Computed values

Within DFT (r2SCAN), Al3Co2 in #139 is found to have a V/N of 12.2 A^3/atom.

Within DFT (r2SCAN), V2PdS6 in #162 (remark: the magnetic order is undecided) is found to have a magnetic moment per atom of 0.22 μB/atom.

Within DFT (r2SCAN), LiBe4H21B4(001) in #81 is found to have a surface energy σ of 0.11 J m⁻².

Within DFT (r2SCAN), GaFe2TiC2 in #194 is found to have a V/N of 10.5 A^3/atom.

Within r2SCAN+DMFT at 600 K with a fixed double counting, Co3Hf in #166 (double counting: fixed, kelvin: 600) is found to have a magnetic-ion contribution to the states at the poorer edge of the DMFT gap (0 if there is no gap or a wide band sets it) of 0.00 %.

Within HSEsol, ScRbCl3 in #62 is found to have a calculated E_g of 1.38 eV.

Within DFT (r2SCAN), MoNi4P in P21/m is found to have a volumetric mass density of 8.84 g/cm³, an energy relative to competing phases of 32 meV atom⁻¹, an atomisation energy per atom of 4.89 eV atom⁻¹ and a density of states at the Fermi energy of 0.86 per eV per atom.

beta-cristobalite SiO2 in #122 was studied in hybrid DFT (HSE06), where its calculated min. direct gap equals 7.59 eV and its volumetric mass density equals 2.16 g/cm³. In the lab, SiO2 (P42/mnm) shows an optical gap of 8.75 eV (single crystal, 290 K, optical absorption threshold). In the lab, SiO2 (crystalline silica) shows a density of 2.66 g/cm³.

3R-NbSe2 in #160 was studied in r2SCAN+rVV10 (remark: the magnetic order is undecided), where its magnetic moment per atom equals 0.30 μB/atom.

Ga3Th4La3 in #11 was studied in DFT (r2SCAN), where its V/N equals 29.6 A^3/atom.

Within r2SCAN+rVV10, Os4Cr3ScHg6Ba2O24 in #148 is found to have a volumetric mass density of 9.93 g/cm³, an energy relative to competing phases of 112 meV atom⁻¹ and an atomisation energy per atom of 4.75 eV atom⁻¹.

Ruddlesden-Popper Al2La2SrO7 was studied in DFT (r2SCAN), where its modulus of elasticity in shear equals 97 GPa and its Young's modulus E equals 247 GPa. Experimentally, it has a shear modulus of 100 GPa (polycrystal, 88.1% dense, ultrasonic).

Within r2SCAN+rVV10, naphthalene (C10H8) is found to have an E_f of -0.01 eV atom⁻¹. In experiments on it, the formation enthalpy is 0.04522 eV/atom (298.15 K, combustion calorimetry).

ZrZnO3 in #7 was studied in DFT (r2SCAN), where its volumetric mass density equals 5.83 g/cm³, its energy relative to competing phases equals 28 meV atom⁻¹ and its atomisation energy per atom equals 6.01 eV atom⁻¹.

Co2Sr3O5Cl2 in #44 was studied in r2SCAN+U+rVV10, where its E_f equals -2.30 eV atom⁻¹.

Sn2MgY3 in #31 was studied in DFT (r2SCAN), where its V/N equals 27.6 A^3/atom.

Within r2SCAN+U, brannerite-type V2MnO6 in #12 (remark: the magnetic order is undecided) is found to have a magnetic moment per atom of 0.56 μB/atom.

NbCoF6 in #15 was studied in r2SCAN+U, where its magnetic moment per atom equals 0.25 μB/atom.

Within r2SCAN+U, CrMoO4 in Cmmm is found to have a magnetic moment per atom of 0.67 μB/atom.

Within r2SCAN+U, CrInO3 in #62 is found to have a calculated E_g of 1.99 eV.

Within DFT (r2SCAN), Au3Mn2 in #139 is found to have a V/N of 16.7 A^3/atom.

MgSi2O5 in #59 was studied in hybrid DFT (HSE06), where its V/N equals 9.0 A^3/atom.

Zr3PbC2 in P63/mmc (no spin) was studied in DFT (r2SCAN), where its volumetric mass density equals 8.32 g/cm³, its atomisation energy per atom equals 6.74 eV atom⁻¹ and its density of states at the Fermi energy equals 0.275 per eV per atom.

Within r2SCANh, Li6Mg7HfP8 in F-43m is found to have a calculated E_g of 2.46 eV.

Within r2SCAN+rVV10, TaTi2S5 in #194 is found to have an E_f of -1.42 eV atom⁻¹.

Within DFT (r2SCAN), ZnK2Si in #63 is found to have a calculated E_g of 0.54 eV.

Pb2ZrO5 in P21/c was studied in r2SCAN+rVV10, where its V/N equals 14.2 A^3/atom.

Within r2SCAN+D4, Sb2Po2S in #166 is found to have a modulus of elasticity in shear of 18 GPa and a Young's modulus E of 45 GPa.

Within r2SCAN+rVV10, BiFeMoSbO7 in Cc is found to have a V/N of 13.2 A^3/atom.

NaCu(SO4)F in C2/c was studied in hybrid DFT (HSE06), where its calculated E_g equals 4.35 eV.

SnCo2Zn11Cd4S18 in #156 was studied in DFT (r2SCAN), where its site magnetic moment (max.) equals 2.35 Bohr magnetons, its J_s equals 0.00 T and its energy gain of the FM state over the most stable alternative spin configuration equals -81 meV per magnetic atom.

Within DFT (r2SCAN), Nd2Zr3N3 in P2/c is found to have an E_f of -1.42 eV atom⁻¹.